Simulation summary

Magnéli phase W$_{10}$O$_{29}$ by PET-OMat-S (machine-learned potential) → volume per atom 14.4 Å^3/atom; vs measured: volume 13.67 Å³/atom (diffraction)
Bi$_{2}$GaS$_{4}$I (No. 12) by DFT (PBEsol) → formation energy -0.51 eV/atom
Sr2CaNBi (P4/mmm) by HSEsol → theoretical E$_{g}$ 0.56 eV
CSi5 (R32) by N12 (remark: doubtful: the gap is so narrow that the bands may be crossed or inverted) → theoretical E$_{g}$ 0.06 eV
OsTlBr$_{6}$ (No. 166), under uniaxial strain of +1.5% in the [11$\bar{2}$0] direction by DFT (PBEsol) → magnetization M 0.00 μ_B/atom
AgInS$_{2}$ (No. 156), at the lattice parameters of AgInSe$_{2}$ by DFT (PBEsol) (remark: without LO-TO splitting) → highest optical phonon frequency at Γ 287 cm^-1
Nb2MoO8 (Cmm2), -3.6% uniaxial strain along [010] by Hartree-Fock → theoretical E$_{g}$ 10.73 eV
Cu4InSn2Sb (I4/mmm) by r2SCAN meta-GGA → volume per atom 19.5 Å^3/atom
PdSi$_{2}$ (No. 58) by PET-MAD-S 1.6 (machine-learned potential) → volume per atom 15.8 Å^3/atom
KSeO$_{4}$ (No. 2) by HSE06 hybrid DFT → theoretical E$_{g}$ 5.39 eV
C3H6N8O6 (P-1), at 2 GPa by r²SCAN+rVV10 → theoretical direct gap E$_{g}$,dir 1.890 eV
Ti$_{2}$FeIr$_{2}$PdTl$_{2}$ (No. 115), at the lattice parameters of Ti$_{2}$FeIr$_{2}$PdAl$_{2}$ by r2SCAN meta-GGA → magnetization M 0.11 μ_B/atom